Simulation summary

strontium metaniobate (space group P4/mmm, #123), biaxially strained by +1.5% in the (001) plane by PET-OMat-S (machine-learned potential) -> volume 15 Å³/atom [expt.: unstrained SrNb2O6 (P21/c): volume 13.18 Å³/atom (diffraction)]
MoFe (space group Cmmm, #65) by DFT (PBEsol) -> lattice constant a 3.130 Å, lattice constant b 4.090 Å, lattice constant c 4.124 Å, density 9.549 g/cm³, mean distance to the nearest neighbour 2.575 Å [expt.: MoFe (P42/mnm): density 9 g/cm³]
TaIrO4 (space group Cmmm) by revPBE -> elastic Debye temperature 385.2 K
ordered Mg$_{0.5}$Zn$_{0.5}$Se (space group R$\bar{3}$m, #166) by DFT (PBE) -> computed band gap 0.3 eV
bixbyite yttria by r2SCAN+D3(BJ) -> computed band gap 4.7 eV [expt.: band gap 5.6 eV (approximate value)]
YTaAg$_{2}$Cu$_{8}$ (space group R3m, #160) by SevenNet-l3i5 (machine-learned potential) (remark: without LO-TO splitting) -> highest zone-center phonon 319 cm-1
ordered Zn$_{0.5}$Cd$_{0.5}$Cu$_{2}$SiSe$_{4}$ (space group Pm, #6) by DFT (PBE) (remark: doubtful: it includes the strain energy of another functional's geometry) -> formation energy -0.4 eV/atom
Hf$_{2}$ZrS$_{3}$Se$_{3}$ (space group P3m1, #156), biaxially strained by +1.5% in the (0001) plane by rev-vdW-DF2 -> electron effective mass 0.49 m_e
Sr$_{2}$ZrMnO$_{6}$ (space group Fm$\bar{3}$m, #225) by PBE+U -> magnetic moment 0.0 μB/atom
4H-silicon carbide (space group P6$_{3}$mc, #186) by DFT (PBEsol) -> energy relative to the R3m structure -0.99 meV/atom
ordered ZnS$_{0.5}$Te$_{0.5}$ (space group P$\bar{4}$m2, #115), biaxially strained by -1.5% in the (110) plane by DFT (PBE) -> electron effective mass 0.12 m_e
IrNiSi$_{2}$ (space group Pmc2$_{1}$, #26) by r2SCAN meta-GGA (remark: doubtful: it includes the strain energy of another functional's geometry) -> formation energy -0.6 eV/atom
ordered In$_{0.5}$Ga$_{0.5}$Sb (space group P3m1, #156) by DFT (PBEsol) (remark: without LO-TO splitting) -> highest zone-center phonon 205 cm-1
HfSSe (space group P2/m), +3% biaxial strain in the (100) plane by rev-vdW-DF2 -> computed band gap 0.6 eV
Fe$_{3}$PtNi$_{2}$ (space group C2/m, #12) by revPBE (remark: doubtful: it includes the strain energy of another functional's geometry) -> formation energy -0.2 eV/atom
w-boron nitride by HSE06@PBE -> computed smallest direct gap 9.991 eV [expt.: BN (hexagonal (layered), P63/mmc): smallest direct gap 6.42 eV (film, 300 K, photocurrent excitation spectroscopy)]